Calculated properties

Q: What does PBE give for Sr2WO5 (Pnma) (+2% biaxial strain in the (001) plane)?
A: The volume per atom is 14.5 Å^3/atom.

Task: estimate the PET-OMAD-S (machine-learned potential) result for orthorhombic In₃GaPAs₃ (#25) (-2% (001) biaxial strain).
Answer: E_strained − E_unstrained 5.337 meV per atom and mean in-plane stress σ∥ (positive = tensile) -1.651 GPa

Q: What does r2SCAN give for rhombohedral Ga₆AlP₂As₅ (#160)?
A: The me* is 0.10 m_0.

Q: What does SCAN give for rock-salt AgBr (#225)?
A: The volume per atom is 23.9 Å^3/atom.
As measured, it has a volume of 24.04 Å³/atom (diffraction).

Task: estimate the PBE0@PBE result for monoclinic SnSiO₄ (#3).
Answer: calculated energy gap 4.73 eV

Q: What does revPBE give for orthorhombic MnCoPd₂ (#47) (+2.4% (100) biaxial strain)?
A: The net magnetization is 1.60 μB per atom.

Q: What does PW91 give for zircon (ZrSiO₄) (+3% (100) biaxial strain) (remark: doubtful)?
A: The me* is 2.98 m_0.

Task: estimate the PBEsol result for orthorhombic Re₂CuAl (#47).
Answer: ρ 13.88 g cm⁻³, average nearest-neighbor distance ⟨dNN⟩ 2.508 Å, lattice parameter a 2.686 Å, b-axis lattice constant 4.048 Å, lattice parameter c 5.095 Å and avg. NN distance at the Re site (12 neighbors) 2.701 Å

Task: estimate the PBE result for orthorhombic Pt₃Cd₃Pb₂ (#25).
Answer: volume per atom 21.5 Å^3/atom

Task: estimate the revPBE+D3(BJ) result for monoclinic CsH₂PO₄ (#11) (+1.5% (001) biaxial strain, out-of-plane dimension fixed).
Answer: calculated energy gap 5.26 eV

Task: estimate the PBEsol result for cubic SnO₂ (#205) (-2% (111) biaxial strain) (remark: doubtful).
Answer: mh* (harmonic average over directions) 2.629 m_0

Q: What does SevenNet-l3i5 (machine-learned potential) give for monoclinic LaYNb₂O₈ (#5)?
A: The modulus of rigidity (Hill average) is 40.05 GPa, the modulus of elasticity (Hill average) is 107.2 GPa, the Poisson's ratio (Hill) is 0.338, the polycrystalline longitudinal sound velocity is 5.449 km s⁻¹, the transverse acoustic velocity vT in polycrystalline form is 2.694 km s⁻¹ and the elastic Debye temperature θD is 377.4 K.

Task: estimate the LDA result for tetragonal GeSi₁₁ (#115) (+3.6% (001) biaxial strain).
Answer: volume per atom 20.6 Å^3/atom

Q: What does PBE give for monoclinic Cu₃In₂AlO₆ (#12) (uniaxial strain ε = +4.5% along [001])?
A: The E_strained − E_unstrained is 7.606 meV per atom and the stress along the uniaxial loading direction (positive for tension) is 4.494 GPa.

Task: estimate the PBE result for an atomically thin sheet of TiS₂ (remark: without LO-TO splitting).
Answer: highest Γ-point phonon frequency 372 cm⁻¹

Q: What does SCAN give for orthorhombic YTaO₄ (#65)?
A: The mh* (harmonic average over directions) is 2.292 m_0.

Q: What does PBEsol give for CaPbTi2O6 (Pmm2)?
A: The volume per atom is 12.6 Å^3/atom.

Q: What does MACE-MPA-0 (machine-learned potential) give for rhombohedral Pb₅C₄Ge (#160) (external pressure of 0.5 GPa)?
A: The volume per atom is 20.9 Å^3/atom.

Task: estimate the r2SCAN+SOC result for a sheet of SnS2.
Answer: ionization potential 7.12 eV

Q: What does PBE give for trigonal InGaAs₂ (#156)?
A: The formation energy from the elements is -0.25 eV atom⁻¹.

Task: estimate the PET-OMAD-S (machine-learned potential) result for orthorhombic PbCdSSe (#25).
Answer: volume per atom 25.5 Å^3/atom

Task: estimate the r2SCAN result for rhombohedral perovskite KNbO₃ (uniaxial strain ε = +1% along [112̄0]) (remark: doubtful).
Answer: mh* (harmonic average over directions) 1.615 m_0

Task: estimate the GFN1-xTB (tight binding) result for rhombohedral Ge₂C₃ (#166) (external pressure of 3 GPa).
Answer: DOS within ~0.2 eV of EF 0.191 states/eV per atom

Task: estimate the PET-MAD-S 1.6 (machine-learned potential) result for high quartz (SiO₂) (-2% (0001) biaxial strain).
Answer: volume per atom 13.4 Å^3/atom
When unstrained SiO2 (P6222) is measured, the volume is 13.23 Å³/atom (diffraction).